DFT results

Formula & Space group & System & experimental value & Theory & Remark & Result \\
\hline
Sr14O30 & #2 & - & - & r²SCAN & - & atomic volume 14.7 Å³/atom \\
Eu2SiO4 & #164 & - & - & r²SCAN+U, with Eu²⁺ and U = 5 eV & - & lowest-lying empty 4f level position calculated with r2SCAN + Hubbard U 12.2 eV; highest filled 4f level in r2SCAN+U 2.7 eV \\
Bi2SrO4 & #166 & - & - & r²SCAN & - & formation enthalpy -1.79 eV atom⁻¹ \\
Sn2Ni2Sm & #11 & - & - & GGA-PBE & 4f moments left out & magnetization M 0.00 Bohr magnetons per atom \\
BaNi2As2O8 & #148 & - & volume 12.82 Å³/atom (diffraction) & r²SCAN & - & atomic volume 12.9 Å³/atom \\
FeCu2SiSe4 & #121 & - & - & r²SCAN & - & ρ_calc 5.19 g/cm³; E_coh 3.78 eV atom⁻¹ \\
RbAgBr3 & I4/mmm & - & - & HSEsol & - & computed band gap 0.00 eV \\
AuRh2Zr6 & #140 & - & - & r²SCAN & - & magnetization M 0.00 Bohr magnetons per atom \\
Mg2IrH7 & R-3m & - & - & r²SCAN & - & magnetization M 0.00 Bohr magnetons per atom \\
CdCl2-type NiCl2 & R-3m & - & - & PBE+U+D3 & - & low-frequency dielectric constant 5.7 \\
Ti11Na4O24 & #38 & - & - & r²SCAN+rVV10 & - & computed direct band gap 3.44 eV \\
α-CdSO4 & - & - & - & G0W0 from r²SCAN & - & minimum direct gap from r²SCAN-based G₀W₀ 6.74 eV; minimum direct gap minus fundamental gap from G0W0 on top of r2SCAN 0.34 eV \\
ScFeF6 & #74 & - & - & r²SCAN+U & - & atomic volume 18.7 Å³/atom \\
RuTaSi & #46 & - & - & GGA-PBE & - & formation enthalpy -0.64 eV atom⁻¹ \\
PtZr2 & #62 & spin polarisation off & - & r²SCAN & - & atomic volume 20.9 Å³/atom \\
V2K4O7 & #12 & - & - & r²SCAN & - & formation enthalpy -2.38 eV atom⁻¹ \\
Ni2Ra6O9 & #87 & - & - & r²SCAN+U & - & largest local moment 1.87 Bohr magnetons; μ_0M_s 0.00 T; lowest energy among non-FM spin configurations, referenced to FM -1 meV per magnetic atom \\
TaCd2LuO6 & #148 & - & - & r²SCANh & - & magnetization M 0.00 Bohr magnetons per atom \\
Lu2TeO6 & P321 & - & - & r²SCAN+rVV10 & - & magnetization M 0.00 Bohr magnetons per atom \\
Fe2LiF6 & #150 & - & - & r²SCAN+U & - & ρ_calc 3.77 g/cm³; formation energy ΔEcp relative to the most competing phases 28 meV/atom \\
RbOCN & #57 & - & - & DD-r²SCANH with spin-orbit coupling & - & computed band gap 8.67 eV \\
TlLa5Se8 & I-4 & - & - & r²SCAN+rVV10 & - & formation enthalpy -2.16 eV atom⁻¹ \\
Cu2MnO4 & Fd-3m & - & - & r²SCAN & - & ρ_calc 5.80 g/cm³; formation energy ΔEcp relative to the most competing phases 134 meV/atom; E_coh 4.36 eV atom⁻¹; density of states at the Fermi level 0.17 per eV per atom \\
Sn2Cu5Te7 & #5 & - & - & r²SCAN+rVV10 & - & ρ_calc 6.23 g/cm³; formation energy ΔEcp relative to the most competing phases -21 meV/atom; E_coh 3.38 eV atom⁻¹; density of states at the Fermi level 0.28 per eV per atom \\
In2CuPd3Zr2 & #160 & - & - & r²SCAN & - & magnetization M 0.00 Bohr magnetons per atom \\
brannerite-type V2CdO6 & - & - & - & r²SCAN+rVV10 & - & shear modulus G 50.4 GPa \\
Mg3TeSeS & #9 & - & - & r²SCAN & - & formation enthalpy -1.38 eV atom⁻¹ \\
cubic NbScPb2O6 & #225 & - & - & r²SCANh & - & magnetization M 0.00 Bohr magnetons per atom \\
NbTiSrRbO6 & #6 & - & - & HSE & - & computed band gap 3.47 eV \\
BaCoS2 & I-42d & - & - & r²SCAN & - & magnetization M 0.00 Bohr magnetons per atom \\
Cr2Al3Na5O10 & #2 & - & - & r²SCAN+U & - & magnetization M 0.00 Bohr magnetons per atom \\
MnLi2Te2 & #72 & - & - & r²SCAN+rVV10 & - & computed band gap 1.78 eV \\